HgZnSeTe (P3m1) by PBEsol → formation energy -0.29 eV per atom
SnSSe, sheet, two layers, parallel, S over S by HSE03 → theoretical E<sub>g</sub>^dir 1.716 eV
dhcp gold by PBE → average volume per atom 18.2 Å^3/atom [expt.: Au (Fm-3m): volume 16.96 Å³/atom (diffraction)]
vanadium disulfide, sheet by LDA → magnetic moment 0.00 μ_B/atom
1T-hafnium disulphide by PBE+D3(BJ) → density 6.229 g cm⁻³, mean distance to the closest neighbouring atom 2.541 angstrom, lattice parameter a 3.605 angstrom, lattice parameter c 5.746 angstrom, mean bond length at the S site for 3-fold coordination 2.541 angstrom [expt.: density 6.03 g/cm³, a = 3.635, c = 5.837 Å (octahedral coordination)]
Pd<sub>4</sub>BiAs<sub>2</sub>PBr<sub>4</sub> (P1, triclinic), 1 + 1 superlattice by PW91 (remark: doubtful: it includes the strain energy of another functional's geometry) → formation energy -0.22 eV per atom
ZrWN<sub>2</sub> (P-3m1, trigonal) by SevenNet-0 (machine-learned potential) → average volume per atom 11.0 Å^3/atom
Cd<sub>2</sub>TeSe (P3m1, trigonal) by HSE06 → theoretical energy gap 0.84 eV
In<sub>3</sub>GaAl<sub>2</sub>As<sub>6</sub> (P-4m2, tetragonal) by MACE-MPA-0 (machine-learned potential) → G<sub>Hill</sub> 25.57 GPa, E<sub>Hill</sub> 67.27 GPa, elastic tensor component C<sub>11</sub> 103.4 GPa, elastic tensor component C<sub>12</sub> 25.87 GPa, elastic tensor component C<sub>13</sub> 51.74 GPa, elastic tensor component C<sub>33</sub> 82.01 GPa
BiSbSeTe<sub>2</sub>, sheet, two layers, parallel, Te over Se by PBEsol+D3 → theoretical energy gap 0.44 eV
PtTe, sheet by LDA → work function Φ 4.79 eV
Ge<sub>2</sub>SbBiSe<sub>5</sub>, sheet, two layers, turned 180°, Se over Sb by RPBE (remark: doubtful) → CBM depth below vacuum 4.30 eV
SnSe2, sheet by PBE+D3(BJ) → CBM depth below vacuum 5.18 eV
PdNiGe<sub>2</sub> (Pmc2<sub>1</sub>, orthorhombic) by PBE → density 8.503 g cm⁻³, mean distance to the closest neighbouring atom 2.424 angstrom, lattice parameter a 3.542 angstrom, b-axis length 6.110 angstrom, lattice parameter c 5.603 angstrom, mean bond length at the Pd site for 10-fold coordination 2.726 angstrom
SnPtS<sub>4</sub> (C2/m, monoclinic) by B3PW91 → theoretical energy gap 1.89 eV
SnPtSSeTe<sub>2</sub> (P3m1, trigonal), 2 + 2 superlattice by PBE+D3(BJ) → theoretical energy gap 0.00 eV
AlGaP2 (P-4m2), 3 + 3 superlattice by GFN1-xTB (tight binding) → bulk modulus B 69 GPa
MoSTe, sheet, two layers, turned 180°, S over a hollow by HSEsol → theoretical energy gap 0.42 eV
Al<sub>3</sub>PSbAs (Pmm2, orthorhombic), 1 + 1 superlattice by PBEsol → m<sub>e</sub>* 0.24 m_e
CoPtNi<sub>4</sub>Cu<sub>2</sub> (P3m1, trigonal), 2 + 2 superlattice by PET-OMat-S (machine-learned potential) → average volume per atom 11.9 Å^3/atom
Ca<sub>2</sub>Bi (I4/mmm, tetragonal) by PBEsol → average volume per atom 32.1 Å^3/atom [expt.: volume 30.71 Å³/atom (diffraction)]
HfZrMo2N4 (P-6m2), 2 + 2 superlattice by WC (remark: doubtful: it includes the strain energy of another functional's geometry) → formation energy -1.09 eV per atom
TiPtGe2 (Pmn21) by PBEsol → formation energy -0.54 eV per atom
L10 CoPt (P4/mmm, tetragonal), 1 + 1 superlattice by WC → magnetic moment 1.17 μ_B/atom [expt.: CoPt (P4/mmm): net moment 1.2 μB/atom]